According to PET-MAD-S 1.6 (machine-learned potential), YInTe2 (space group Amm2) has a heat of formation of -1.11 eV per atom.

At the r²SCAN+rVV10+SOC level, KBaSrLa3Ca6 (space group I4mm) shows a heat of formation of 0.13 eV per atom.

According to rVV10, Sc2HfS4 (space group Cmmm) has a heat of formation of -1.94 eV per atom.

At the HSE level, CrB3 (space group R-3m) (remark: doubtful: it includes the strain energy of another functional's geometry) shows a heat of formation of 0.02 eV per atom.

At the r²SCAN+D4 level, Hg2Zn3Se2Te3 (space group R3m) shows a heat of formation of -0.44 eV per atom.

At the LDA level, KLiTe (space group P63/mmc) shows a heat of formation of -1.07 eV per atom.

At the WC level, AgCu2Sn (space group P4mm) (remark: doubtful: it includes the strain energy of another functional's geometry) shows a heat of formation of 0.08 eV per atom.

According to r²SCAN, K3Tl2InI6 (space group Cm) has a heat of formation of -1.28 eV per atom.

According to LDA, BaCuSn3 (space group I4mm) (remark: doubtful: it includes the strain energy of another functional's geometry) has a heat of formation of -0.44 eV per atom.

According to GGA-PBEsol, MgNi2B2 (space group I4/mmm) has a heat of formation of -0.28 eV per atom.

According to MACE-MPA-0 (machine-learned potential), Sr6SeSTe4 (space group C2/m) has a heat of formation of -1.86 eV per atom.

According to vdW-DF3-opt2, P4SeS (space group P-1) has a heat of formation of -0.06 eV per atom.

According to BEEF-vdW, PdNiGa (space group P4/nmm) has a heat of formation of -0.44 eV per atom.

According to rVV10, HfTi3Se8 (space group P1) (remark: doubtful: it includes the strain energy of another functional's geometry) has a heat of formation of -0.95 eV per atom.

According to optB88-vdW, CuYSe2 (space group P3m1) has a heat of formation of -1.03 eV per atom.

According to HSE, Cu3O (space group P-31m) has a heat of formation of -0.19 eV per atom.

According to HSE, HfGa5 (space group Cmmm) has a heat of formation of -0.17 eV per atom.

According to r²SCAN+D3(BJ), HgHCl (space group P1) has a heat of formation of -0.41 eV per atom.

According to GGA-PBEsol, Al7P2As4Sb (space group R3m) has a heat of formation of -0.40 eV per atom.

According to r²SCAN, Nb6CN5 (space group P-3m1) has a heat of formation of -1.05 eV per atom.

At the PET-OMat-S (machine-learned potential) level, Hf4Nb4InGa (space group Cmmm) shows a heat of formation of -0.16 eV per atom.

According to optB86b-vdW, Al5N4P (space group Imm2) (remark: doubtful: it includes the strain energy of another functional's geometry) has a heat of formation of -1.25 eV per atom.

At the GGA-PBEsol level, K2AcAlSe4 (space group P2/m) shows a heat of formation of -1.28 eV per atom.

At the SevenNet-0 (machine-learned potential) level, AuAgF6 (space group P312) shows a heat of formation of -1.01 eV per atom.

According to r²SCAN, famatinite-type Cu3AsSe4 has a heat of formation of -0.20 eV per atom. When Cu3AsSe4 (I-42m) is measured, the formation enthalpy is -146.3 kJ/mol (powder, 298 K, EMF).

According to WC, ZrPdTe4 (space group P-3m1) (remark: doubtful: it includes the strain energy of another functional's geometry) has a heat of formation of -0.58 eV per atom.

According to r²SCAN, InAl2CNO (space group R-3m) has a heat of formation of -1.06 eV per atom.

At the SevenNet-0 (machine-learned potential) level, Ti2VCu (space group P42/mmc) shows a heat of formation of -0.03 eV per atom.

According to rVV10, Tl2Ga2Se3Te (space group R3m) has a heat of formation of -0.26 eV per atom.

At the rMS-RPBEl level, SnPt2S2TeSe3 (space group Cm) (remark: doubtful: it includes the strain energy of another functional's geometry) shows a heat of formation of -0.33 eV per atom.

According to LDA, TeSe2 (space group Cmmm) (remark: doubtful: it includes the strain energy of another functional's geometry) has a heat of formation of 0.07 eV per atom.

According to PET-OMAD-S (machine-learned potential), CaPdCuGa (space group R3m) has a heat of formation of -0.48 eV per atom.